Task: estimate the SevenNet-0 (machine-learned potential) result for tetragonal BaPtRuGe2 (barium platinum ruthenium germanide) (I-4m2, No. 119).
Answer: highest phonon frequency at q = 0 for the cell used in the calculation 208.2 1/cm

Q: What does hybrid DFT (HSE06) give for orthorhombic intermetallic Ti6NbMoCu4 (Pmmm, No. 47) (periodic 2/2 multilayer)?
A: The near-Fermi-level density of states (DOS, window half-width ≈ 0.4 eV) is 0.676 states/eV per atom, the spin polarization near the Fermi level is -2.84 % and the maximum atom-resolved spin moment is 1.102 μ_B.

Task: estimate the DFT (PBEsol) result for CsAuSeS (Pmc21) (2 + 2 superlattice).
Answer: electron effective mass 0.56 m0

Task: estimate the PET-OMat-S (machine-learned potential) result for CoNiCuSn (Amm2) (1 + 1 superlattice).
Answer: polycrystalline shear modulus in the Voigt-Reuss-Hill approximation 58.27 GPa, E_Hill 154.8 GPa, highest phonon frequency at q = 0 for the cell used in the calculation 252.1 1/cm, polycrystalline Poisson's ratio ν (Hill average) 0.329, polycrystalline P-wave velocity 4.925 km/s and polycrystalline transverse sound velocity 2.489 km/s

Task: estimate the DFT (PBEsol) result for cubic Ba2RuNbO6 (barium ruthenium niobium oxide) (Fm-3m, No. 225).
Answer: enthalpy of formation -2.58 eV atom⁻¹

Task: estimate the DFT (PBEsol) result for hexagonal ordered AgAl0.5Ga0.5O2 (P-6m2, No. 187) (periodic 2/2 multilayer).
Answer: mh* (harmonic average over directions) 1.172 m0

Task: estimate the TPSS result for orthorhombic TiSeS (Imma, No. 74) (periodic 1/1 multilayer).
Answer: near-Fermi-level density of states (DOS, window half-width ≈ 0.4 eV) 0.253 states/eV per atom

Task: estimate the DFT (PBEsol) result for a sheet of SnGeTe2 (two layers, parallel, Sn over a deeper Te) (remark: doubtful).
Answer: vacuum work function 4.89 eV

Q: What does PET-MAD-S 1.6 (machine-learned potential) give for hexagonal Zr2CuP2 (zirconium copper phosphide) (P63/mmc, No. 194)?
A: The bulk modulus B is 141 GPa.

Q: What does DFT (r2SCAN) give for cubic intermetallic Nb3Tl (Pm-3n, No. 223)?
A: The V/N is 18.9 Å3/atom.
As measured, it has a volume of 18.58 Å³/atom (diffraction).

Task: estimate the SCAN+rVV10 result for hexagonal ordered V2In0.5Ga0.5C (P-6m2, No. 187) (periodic 3/3 multilayer).
Answer: calculated band-gap energy 0.00 eV

Q: What does r2SCAN+rVV10 give for tetragonal intermetallic Ti2Cd (I4/mmm, No. 139)?
A: The near-Fermi-level density of states (DOS, window half-width ≈ 0.4 eV) is 0.683 states/eV per atom.

Task: estimate the WC result for Mo2RuPtSi2 (Pmc21) (1 + 1 superlattice).
Answer: calculated band-gap energy 0.00 eV

Task: estimate the r2SCAN+D3(BJ) result for monoclinic Po3AsP (P2/m, No. 10) (periodic 1/1 multilayer).
Answer: volumetric mass density 8.458 g/cm3, average nearest-neighbour interatomic distance 2.888 Å, lattice parameter a 7.146 Å, lattice parameter b 4.117 Å, unit cell dimension c 10.04 Å and conventional unit-cell parameter β 103.0 degrees

Task: estimate the mBEEF result for trigonal Pd2CuNiIn4Bi2 (P3m1, No. 156) (periodic 1/1 multilayer) (remark: doubtful: it includes the strain energy of another functional's geometry).
Answer: enthalpy of formation -0.19 eV atom⁻¹

Q: What does DFT (PBEsol) give for orthorhombic VWO4 (vanadium tungsten oxide) (Pmn21, No. 31) (periodic 2/2 multilayer)?
A: The magnetic moment per atom is 0.24 Bohr magnetons per atom.